First-principles data

Crystal, Space group, System, Functional, Remark, Result, lab value
PbSrSTe, "R3m, No. 160", -, PET-MAD-S 1.6+D3(BJ) (machine-learned potential), -, bulk modulus B 44 GPa, -
MnFe, "P6mm, No. 183", -, PBEsol, doubtful, density of states N(E) averaged over approximately EF ± 0.2 eV 1.134 states/eV per atom; spin polarization near the Fermi level 18.59 %; largest atomic spin magnetic moment 0.809 μB, -
ZrNb3Se8, R-3m, +2.4% biaxial strain in the (0001) plane, r²SCAN+rVV10, -, atomic volume 24.4 Å^3/atom, -
ZrCo5, "Cmmm, No. 65", -, PBEsol, -, total magnetic moment per atom 0.90 μ_B/atom, -
Cs3NbSe2Te2, "Fmm2, No. 42", -, PET-OMat-S (machine-learned potential), -, lowest optical-branch frequency at the BZ center (negative for an imaginary mode) 22.59 cm-1, -
CrMoPt2Ni12, "Cmmm, No. 65", -, PBEsol, -, total magnetic moment per atom 0.06 μ_B/atom, -
HfTiSb, "P-62m, No. 189", -, r²SCAN, -, density of states N(E) averaged over approximately EF ± 0.2 eV 1.157 states/eV per atom, -
MgMnSe2, "P-4m2, No. 115", under 3 GPa pressure, r²SCAN, -, total magnetic moment per atom 1.25 μ_B/atom, -
Zn2Hg2SSe2Te, "Amm2, No. 38", -, MACE-MPA-0 (machine-learned potential), -, atomic volume 27.8 Å^3/atom, -
CaCo2P2, "I4/mmm, No. 139", -, PBEsol, -, "density of states N(E) averaged over approximately EF ± 0.2 eV 0.572 states/eV per atom; spin polarization near the Fermi level 27.49 %; largest atomic spin magnetic moment 0.516 μB; magnetocrystalline anisotropy energy (MAE, easy axis positive) -0.021 meV per atom; magnetocrystalline anisotropy energy density (positive for an easy axis) -0.242 MJ/m³; atomic orbital magnetic moment (most magnetic element) 0.024 μB", "ordered moment = 0.32 μB (for Co, by neutron diffraction, on a powder)"
Sc2ZrO, "P6_3/mmc, No. 194", -, r²SCAN, -, ΔHf -1.61 eV atom⁻¹, -
InAlO3, R3c, "-1.5% biaxial strain in the (0001) plane, other dimensions held", PBEsol, -, directionally averaged hole effective mass (harmonic mean) 2.413 m0; elastic strain energy 7.900 meV per atom; direction-averaged in-plane stress σip (positive for tension) -8.533 GPa, -